| Compound | Symmetry | Case | Method | Remark | Result | observed |
|---|---|---|---|---|---|---|
| Cd$_{4}$HgSTe$_{4}$ (11$\bar{2}$0) | R3m | 4.5 Å film | DFT-LDA | doubtful: it includes the strain energy of another functional's geometry | E$_{surf}$ 0.27 J/m² | - |
| Mg$_{2}$Zn$_{3}$S$_{4}$Te (11$\bar{2}$0) | R3m | 3.9 Å film | HSE | - | ionization potential 6.48 eV | - |
| LaPdAgSn$_{2}$ (100) | P4/nmm | 6.8 Å film | MACE-MPA-0 (machine-learned potential) | - | E$_{surf}$ 0.86 J/m² | - |
| RbCaSb (100) | P4/nmm | 8.0 Å film | HSE | - | calculated band gap 1.28 eV | - |
| V5Se4 | I4/m | (101) surface, 12.3 Å film | r2SCAN+SOC | doubtful: it includes the strain energy of another functional's geometry | E$_{surf}$ 1.25 J/m² | - |
| K2TiBr4I2 | C2/m | - | TPSS | doubtful: it includes the strain energy of another functional's geometry | formation energy -1.43 eV/atom | - |
| GeSi$_{5}$ | R3 | neutral Si on the Ge site (Si$_{\mathrm{Ge}}$) (site 1 of 2), 48-atom cell | DD-r2SCANH | - | calculated widest DOS gap near the Fermi level E$_{F}$ 0.972 eV; calculated ε(lowest unoccupied) − ε(highest occupied) 0.972 eV | - |
| Pd$_{3}$Ni | - | slab model of the (0001) surface, about 9 Å thick, with Co for the outermost Pd | GGA-PBEsol | - | net magnetization 0.99 μB/atom | - |
| VRh | P4/mmm | - | HSE12s | - | average DOS within approximately ±0.4 eV of the Fermi level 0.818 states/eV per atom | - |
| Fe5Al2 | R-3m | - | GGA-PBEsol | without LO-TO splitting | ω$_{max}$(Γ) 401 cm-1 | - |
| PtPd$_{3}$ (11$\bar{2}$0) | P$\bar{6}$m2 | 5.5 Å film | HSE | - | E$_{vac}$ − E$_{F}$ 5.29 eV | - |
| Pd$_{6}$CdGa | P$\bar{6}$m2 | - | r²SCAN | - | average DOS within approximately ±0.4 eV of the Fermi level 0.846 states/eV per atom; frequency of the highest optical mode at Γ in the computed cell 213.9 cm-1 | - |
| Nb$_{3}$S$_{4}$ | P6$_{3}$/m | O-on-S substitution (O$_{\mathrm{S}}$) (6-fold site), 1 in 16 | rSCAN | - | average DOS within approximately ±0.4 eV of the Fermi level 0.424 states/eV per atom | - |
| Nb$_{2}$Al$_{3}$ (100) | C2/m | 6.9 Å film | r²SCAN | - | calculated band gap 0.00 eV | - |
| FeCu$_{4}$S$_{4}$ | I$\bar{4}$2m | - | GGA-PBEsol | - | unit-cell parameter a 5.261 Å; unit cell dimension c 10.43 Å | - |
| ordered LaIn$_{0.5}$Ga$_{0.5}$ | P4/mmm | - | optB88-vdW | doubtful: it includes the strain energy of another functional's geometry | formation energy -0.54 eV/atom | - |
| YWO4 | C2/c | (010) surface, 10.9 Å film | r²SCAN | - | mean nearest-neighbour (NN) spacing 1.940 Å; slab thickness d between the centres of the outermost atoms 10.25 Å; shortest interatomic distance 1.799 Å | - |
| Sr$_{2}$Rh$_{2}$GeSi | P4mm | neutral Si interstitial (Si$_{\mathrm{i}}$), 24-atom cell | r²SCAN | - | maximum atomic displacement in the host lattice 0.169 Å | - |
| SrCa$_{2}$YSe$_{4}$ | P2/m | neutral Ca on the Y site (Ca$_{\mathrm{Y}}$), 32-atom cell, from the pure elements | HSE | doubtful: it includes the strain energy of another functional's geometry | defect formation energy -0.67 eV | - |
| RbCrCl$_{3}$ (100) | C2/c | 12.0 Å film | HSE | not the ground state | ionization potential 5.25 eV | - |
| NaSr$_{2}$LaS$_{4}$ | P2/m | - | HSE | - | calculated widest DOS gap near the Fermi level E$_{F}$ 2.605 eV; calculated ε(lowest unoccupied) − ε(highest occupied) 2.605 eV | - |
| WCoPt | Imm2 | - | mBEEF | doubtful: it includes the strain energy of another functional's geometry | formation energy -0.13 eV/atom | - |
| VPt$_{12}$Pd$_{3}$ | P4/mmm | - | HSE03+SOC | - | average DOS within approximately ±0.4 eV of the Fermi level 1.008 states/eV per atom | - |
| ferroelectric alpha-potassium tetrabromozincate | - | neutral Br-site vacancy (V$_{\mathrm{Br}}$) (site 4 of 4), 28-atom cell | GGA-PBEsol | - | net spin magnetic moment per cell 0.999 μ_B; largest atomic spin magnetic moment 0.239 μ_B | - |
| Ca$_{2}$MgPt$_{4}$Al$_{3}$ | P$\bar{4}$m2 | Zn-on-Mg substitution (Zn$_{\mathrm{Mg}}$), 1 in 4 | HSE | - | substitution energy E$_{sub}$ 0.13 eV | - |
| ordered In$_{0.4}$Ga$_{0.6}$N | I$\bar{4}$m2 | - | HSE | - | calculated widest DOS gap near the Fermi level E$_{F}$ 1.610 eV; calculated ε(lowest unoccupied) − ε(highest occupied) 1.610 eV | In0.4Ga0.6N (alloy, P63mc): band gap 2.05 eV (film, optical transmission) |
| Ca2PtO4 | Pbam | (100) surface, 11.4 Å film | r2SCAN+rVV10 | - | electron affinity (EA) 3.76 eV | - |
| Rh2Sb | Pnma | - | OFR2 | - | average DOS within approximately ±0.4 eV of the Fermi level 0.661 states/eV per atom | - |
| LaCN$_{2}$F (110) | P2$_{1}$/m | 9.4 Å film | HSE | - | ionization potential 6.03 eV | - |
| V$_{2}$Ir$_{9}$Ni | P4/mmm | neutral Ir-site vacancy (v$_{\mathrm{Ir}}$) (site 2 of 4), 48-atom cell, from the pure elements | PET-OMat-S (machine-learned potential) | - | defect formation energy 2.82 eV | - |
| LiBaBi | P4/nmm | neutral Bi-site vacancy (V$_{\mathrm{Bi}}$), 24-atom cell | AM05 | doubtful | net spin magnetic moment per cell 0.003 μ_B; largest atomic spin magnetic moment 0.000 μ_B | - |
| Hf$_{2}$GaN | P6$_{3}$/mmc | neutral Ga interstitial (Ga$_{\mathrm{i}}$), 32-atom cell, from the pure elements | r²SCAN | - | defect formation energy 0.54 eV | - |